Computed values

Experimentally, Mn0.50Zn0.50 (alloy, β1, CsCl type, Pm-3m) has an ordered moment of 3.4 μB (for Mn, canted, total Mn moment, neutron diffraction). At the r2SCAN level, ZnMn (space group Pm-3m) shows a density of states within about 0.2 eV of the Fermi level of 0.483 states/eV per atom, a mean Fermi velocity of 6.247 10⁵ m/s, a spin polarisation near the Fermi level of -42.31 % and a largest spin moment on one atom of 3.867 μB. According to PBE, GaAlSb2 (space group P3m1) has a volume of 30.0 Å³ per atom. At the PET-OMAD-S (machine-learned potential) level, AlB5P6 (space group P-62m) (remark: doubtful: it includes the strain energy of another functional's geometry) shows a formation energy of 0.14 eV per atom. According to WC, Ba2TiRuO6 (space group P4/mmm) (-1.5% biaxial strain in the (001) plane) has a density of states within about 0.2 eV of the Fermi level of 0.365 states/eV per atom. At the r2SCAN+rVV10 level, SnGeO2 (space group P4/nmm) (+4.5% biaxial strain in the (001) plane) shows an energy relative to the unstrained cell of 38.42 meV/atom and a mean in-plane stress, positive in tension of 8.395 GPa. At the PET-OMat-S (machine-learned potential) level, HfZrAs3Se (space group P4mm) (+3% biaxial strain in the (110) plane) shows an energy relative to the unstrained cell of 24.12 meV/atom and a mean in-plane stress, positive in tension of 6.071 GPa. At the PBE level, wurtzite AlN (space group P63mc) (+1.5% biaxial strain in the (0001) plane, other dimensions held) shows an energy relative to the unstrained cell of 7.092 meV/atom and a mean in-plane stress, positive in tension of 7.060 GPa. In the lab, HfO2 (P21/c) shows a volume of 11.53 Å³/atom (diffraction). At the vdW-DF-C09 level, anatase hafnium dioxide shows a volume of 13.9 Å³ per atom. At the HSE06@PBE level, Ba2ZrHfO6 (space group P4/mmm) shows a calculated band gap of 5.19 eV. At the PET-OMat-S (machine-learned potential) level, IrCo2CuAl2 (space group P-4m2) shows a lowest optical phonon at the zone centre (negative if imaginary) of -115.9 cm⁻¹. At the SevenNet-l3i5+D3(BJ) (machine-learned potential) level, NaLiS2 (space group P63/mmc) (+2.25% biaxial strain in the (0001) plane) shows an energy relative to the unstrained cell of 4.258 meV/atom and a mean in-plane stress, positive in tension of 1.595 GPa. Experiment gives MoWS2Se2 (alloy, P63/mmc) an optical gap of 1.74 eV (nanostructure, UV-Vis absorbance). According to PBE+D3(BJ), MoWS2Se2 (space group P-6m2) has a calculated smallest direct gap of 0.674 eV. At the MACE-MPA-0 (machine-learned potential) level, Sr2RuHfO6 (space group I4/m) shows a lowest optical phonon at the zone centre (negative if imaginary) of -36.35 cm⁻¹. According to optB88-vdW, LaYNb2O8 (space group C2) (+1.12% shear strain between [001] and [010]) (remark: doubtful) has an electron effective mass of 1.41 electron masses. At the r2SCAN level, Sc2LuAlO6 (space group R3) shows a formation energy of -3.69 eV per atom. According to SevenNet-0 (machine-learned potential), LaFeSi (space group P4/nmm) (-4.5% uniaxial strain along [001]) has a volume of 19.7 Å³ per atom.